compound & space group & case & theory & remark & computed E_gap [eV] & lab value \\
\hline
potassium hexabromoselenate (K₂SeBr₆) & Fm3̄m & at a pressure of 2 GPa & GLLB-SC & - & 2.63 & - \\
Sn₂BiKO₆ & P4/mmm & - & SCAN & - & 2.27 & - \\
Ga₂CS & R3m & under uniaxial strain of +2% in the [0001] direction, other dimensions fixed & HSE06@PBE & - & 1.69 & - \\
Hf₅Sc & P6̄2m & - & rSCAN & - & 0.00 & - \\
Hg₂Zn₄SeSTe₄ & C2 & - & HSE06 & - & 1.06 & - \\
Hf3SnO8 & Amm2 & +3.6% biaxial strain in the (001) plane, other dimensions held & PBE & - & 2.38 & - \\
HgCdTe₂ & P4̄m2 & at a pressure of 1 GPa & HSE06 & - & 0.66 & - \\
Ti₂SnBa₃O₉ & P4/mmm & +1% biaxial strain parallel to (100) & r²SCAN+D3(BJ)-ATM & - & 2.18 & - \\
tetragonal thallium indium diselenide & I4/mcm & - & HSE06@PBE & - & 1.13 & band gap = 1.22 eV (single crystal, 300 K, indirect) \\
FeSi-type osmium monosilicide & P2₁3 & - & LDA & - & 0.46 & band gap = 0.34 eV (cubic FeSi type, 300 K) \\
pyrochlore-type indium disilicate & - & at a pressure of 6 GPa & r2SCAN & - & 2.83 & - \\
Sn₂Si₃ & Imm2 & +0.5% biaxial strain parallel to (100) & PBEsol & - & 0.00 & - \\
Ga₆RbCs & Cm & - & PBE0@PBE & doubtful: the k-points may have missed a band edge, or a crossing of bands & 1.10 & - \\
BAlAs₂ & Pmn2₁ & - & PBE & - & 0.51 & - \\
Al₂InAs₂Sb & Imm2 & uniaxial strain ∥ [010]: +1.6% & PBE+D3(BJ) & - & 0.57 & - \\
D03-ordered triiron aluminide & - & at a pressure of 12 GPa & LDA & - & 0.00 & Fe3Al (Fm-3m) at ambient pressure: band gap = 0 eV (metallic, no gap) \\
Sn₂Ge₂SeS₂Te & Pm & - & PBE0@PBE & - & 1.30 & - \\
W₂SSe₃ & P3m1 & under biaxial strain of -3.6% in the (0001) plane, other dimensions fixed & HSE06@PBE & doubtful: the step to a band edge, which was taken from another method's bands, may not hold here & 1.37 & - \\
Sb₂SeTe₂ & - & atomically thin sheet & MS2 & - & 0.87 & - \\
CuAu-type InGaP₂ & - & - & PBEsol+D3(BJ) & - & 1.04 & InGaP2 (alloy, F-43m): band gap = 1.9 eV (295 K) \\
SnBiSbSe4 & - & sheet & PBE+D3(BJ) & - & 0.53 & - \\
alpha-cesium lead triiodide & - & at a pressure of 2 GPa & PBEsol & - & 0.86 & - \\
LuScMgO₄ & Aem2 & at a pressure of 6 GPa & PBE0 & - & 6.19 & - \\
ZrHfC₂ & R3̄m & +4.5% [11̄00]/[0001] shear strain & optB88-vdW & - & 0.00 & - \\